DFT results

Mg2Zn3SeS4 (space group I-4m2), electrons by HSE06 with spin–orbit coupling => Seebeck coefficient at 600 K (doping 1e+18 per cm³) -389 μV/K, Seebeck coefficient at 600 K (doping 1e+19 per cm³) -200 μV/K, Seebeck coefficient at 600 K (doping 1e+20 per cm³) -65 μV/K
NaInSe2 (space group R-3m) by r2SCAN => electron Frohlich coupling 1.29, electron polaron binding 34 meV, electron polaron mass 0.46 m_e, hole Frohlich coupling 2.02, hole polaron binding 54 meV, hole polaron mass 1.2 m_e
LaTi₃O₇ (lanthanum titanium oxide) (space group P2₁/m) by r2SCAN+U => volume 12 Å³ per atom
ZrSi2-type HfGe₂ by r2SCAN => zero point swelling 0.36 % of volume, volume at 300 K 17.98 Å³/atom, density at 300 K 9.97 g/cm³, static bulk modulus 119 GPa, bulk modulus at 0 K 118 GPa, bulk modulus at 300 K 115 GPa; vs experimental value: volume = 18.03 Å³/atom (diffraction)